[r²SCAN] orthorhombic Ti3Ir2NiZn2Si (Amm2): ρ = 9.681 g/cm^3, nearest-neighbor distance averaged over all atoms = 2.502 angstrom, cell parameter a = 2.960 angstrom, cell length b = 12.21 angstrom, cell length c = 7.076 angstrom, mean bond length between the Zn site and its 12 nearest neighbours = 2.760 angstrom
[GGA-PBEsol] tetragonal Fe4CoZn5 (P4/mmm) (remark: doubtful): E_MAE (easy axis > 0) = -0.062 meV/atom
[HSE06+D3] tetragonal carbon tetraiodide (CI4) (I-42m), +0.8% uniaxial deformation along [110]: calculated bandgap energy = 2.15 eV
[r²SCAN] monoclinic Hg4SnTe4Se (Cm): calculated smallest valence-to-conduction band gap at the same k-point = 0.604 eV
[EAM (force field)] Co2Cu2Ni3 (R3m): frequency of the lowest Γ-point optical mode (negative values denote imaginary frequencies) = 56.20 cm⁻¹
[GGA-PBEsol] Ge7Si5 (Pm): calculated smallest valence-to-conduction band gap at the same k-point = 0.438 eV
[GGA-PBEsol] V5W3 (P4/mmm): mean atomic volume = 13.9 A^3/atom
[optB88-vdW] PdS2Br6 (P-1), at 8 GPa: calculated smallest valence-to-conduction band gap at the same k-point = 0.539 eV
[r²SCAN] La2FeHgO6 (R-3): mean atomic volume = 13.5 A^3/atom
[HSE06+D3] C3H5AuClN (P21/m): cell parameter a = 4.442 angstrom, cell length b = 6.378 angstrom, cell length c = 10.06 angstrom, ρ = 3.359 g/cm^3, nearest-neighbor distance averaged over all atoms = 1.285 angstrom, conventional unit-cell parameter β = 93.78 degrees [experimental value: a = 4.463, b = 6.301, c = 10.063 Å (single crystal, 203 K, single-crystal X-ray diffraction, on the paper's own axes)]
[revTPSS] InScPt2Ga2 (P-3m1), at 2.5 GPa: N(E) within ~0.2 eV of E_F = 0.438 states/eV per atom
[B3LYP] chalcopyrite CdSnP2 (I-42d), +1.8% shear strain between [110] and [001]: calculated bandgap energy = 1.39 eV [experimental value: unstrained CdSnP2 (chalcopyrite, I-42d): band gap 1.17 eV (direct, lowest interband transition A)]